Computed values

When a (0 0 1)-oriented K2SnTe3 surface [Cmce] (8.8 Å thick) is calculated with DFT-PBE, the ionization energy is 5.34 eV.

We ran DFT-PBE on a (1 1 0)-oriented Mg3ZnO4 surface [P4/mmm] (10.7 Å thick) and found that its ionization energy is 4.86 eV.

We ran PBEsol+D3 on a sheet of CdPSe3 [R-3] (2-layer) and found that its ionization energy is 5.57 eV.

When a sheet of 3R-MoS2 [R3m] (2 layers) is calculated with DFT (r2SCAN) (remark: doubtful), the ionization energy is 5.52 eV. In the lab, MoS2 (2H monolayer, P63/mmc) shows an ionisation energy of 6.02 eV (monolayer, UPS).

We ran DFT-PBEsol on a (1 1 0)-oriented cubic boron monophosphide surface (14.4 Å thick) and found that its ionization energy is 5.48 eV.

We ran DFT-PBE on a (001) film of TiO2 (titania) (thickness ≈ 9 Å, Se substituted for the outermost O) and found that its ionization energy is 6.64 eV.

We ran HSEsol on a sheet of AuTlI4 [P21/c] (2-layer) and found that its ionization energy is 6.52 eV.

When a (0 0 1) slab of ZrGeO4 (zirconium orthogermanate) [I41/a] (7.9 Å thick) is calculated with DFT-PBE, the ionization energy is 7.48 eV.

When a (0 1 0)-oriented Mg2SnS3 surface [Immm] (13.7 Å thick) is calculated with DFT-PBEsol, the ionization energy is 4.35 eV.

We ran r2SCAN+rVV10 on a (0 1 0)-oriented Zn4S3Se surface [Cm] (7.8 Å thick) and found that its ionization energy is 6.29 eV.

We ran DFT-PBEsol on a (1 0 0)-oriented Si3GeSn2 surface [Imm2] (H-terminated 8.2 Å slab) and found that its ionization energy is 4.48 eV.

When a (1 0 0)-oriented anatase-type zirconium oxide surface [I41/amd] (8.1 Å thick) is calculated with AM05, the ionization energy is 6.61 eV.

We ran PBE+D3(BJ) on a sheet of Ti4N4Cl3Br [Fmm2] (1 layer) (remark: doubtful) and found that its ionization energy is 6.52 eV.

When a sheet of Bi4SSe3Te2 [C2/m] (2-layer) is calculated with rSCAN, the ionization energy is 5.47 eV.

We ran SCAN on a (1 0 0)-oriented GeSiO4 surface [Cmmm] (15.2 Å thick) and found that its ionization energy is 8.36 eV.

We ran DFT-PBEsol on a (1 0 0)-oriented GeSiN2O surface [P21] (14.4 Å thick) and found that its ionization energy is 6.85 eV.

We ran DFT (r2SCAN) on a (10-10)-oriented wurtzite magnesium telluride surface [P63mc] (12.0 Å thick) and found that its ionization energy is 6.10 eV.

We ran HSEsol on a (0 1 0) slab of ZrTiO4 (zirconium titanate) [P21/m] (5.8 Å thick) and found that its ionization energy is 8.63 eV.

We ran HSE06@PBE on a sheet of Ga2TeSe [R3m] (1 layer) (remark: doubtful) and found that its ionization energy is 5.44 eV.

We ran DFT-PBE on a (10-10)-oriented In2GaAl3N6 surface [P31m] (14.8 Å thick) and found that its ionization energy is 5.19 eV.

When a sheet of HfPt2S6 [P-31m] (1-layer-thick film) is calculated with r2SCAN+D3(BJ), the ionization energy is 6.46 eV.

When a (10-10)-oriented wurtzite indium(III) nitride surface (12.3 Å thick) is calculated with DFT-PBE, the ionization energy is 4.98 eV.

When the (001) surface of AlN [Fm-3m] (14.2 Å film) is calculated with r2SCAN+rVV10, the ionization energy is 4.93 eV. Measurements on AlN (P63mc) find an ionisation energy of 9.5 eV (air-exposed epitaxial film, unchanged after sputter and anneal, synchrotron ARUPS).

When the (11-20) surface of SnPb2SeTe2 [P-3m1] (8.9 Å film) is calculated with DFT-PBEsol, the ionization energy is 4.60 eV.